First-principles data

Na2Ag8Te3Se3 in Pmm2 / MACE-MPA-0 (machine-learned potential) / atomic volume: 25.0 Å³/atom
TaNbC2 in Cm / DFT (PBEsol) / atomic volume: 11.0 Å³/atom
Al2GaP2As in Imm2 / DFT (PBEsol) / atomic volume: 21.2 Å³/atom
BiLiCs2Br6 in P4/mmm / DFT (PBEsol) / atomic volume: 35.9 Å³/atom
Ba2PbGeF12 in C2/m, -3% uniaxial strain along [010] / PET-MAD-S 1.6 (machine-learned potential) / atomic volume: 14.8 Å³/atom
Pd2Pt2GeSi3 in Pm, (001) in-plane biaxial strain of +1% / PET-OMAD-S (machine-learned potential) / atomic volume: 15.2 Å³/atom
GaIn2LuO6 in R3 / MACE-MPA-0 (machine-learned potential) / atomic volume: 12.4 Å³/atom
NbTaLi2O6 in R3, (0001) in-plane biaxial strain of +1.5% / SevenNet-l3i5 (machine-learned potential) / atomic volume: 11.9 Å³/atom
In2GaSb2Bi in Cm / DFT (PBE) / atomic volume: 35.4 Å³/atom
SnHf3S8 in P-4m2 / MACE-MPA-0 (machine-learned potential) / atomic volume: 21.2 Å³/atom
high quartz (SiO2), uniaxial strain ∥ [1-100]: +0.75% / PET-OMat-S (machine-learned potential) / atomic volume: 14.1 Å³/atom; vs expt.: unstrained SiO2 (P6222): volume = 13.23 Å³/atom (diffraction)
Al2AsSb in Cm / PET-OMat-S (machine-learned potential) / atomic volume: 26.8 Å³/atom
MoW7 in C2/m, (001) in-plane biaxial strain of +0.5% / PET-OMAD-S (machine-learned potential) / atomic volume: 15.7 Å³/atom
TiGeO4 in Pnc2 / DFT (PBEsol) / atomic volume: 9.8 Å³/atom
NiCoGeSi in P21 / PET-MAD-S 1.6 (machine-learned potential) / atomic volume: 11.5 Å³/atom
LaRu3Si2 in P6/mmm / DFT (PBEsol) / atomic volume: 16.3 Å³/atom; vs expt.: LaRu3Si2 (P63/m): volume = 16.55 Å³/atom (diffraction)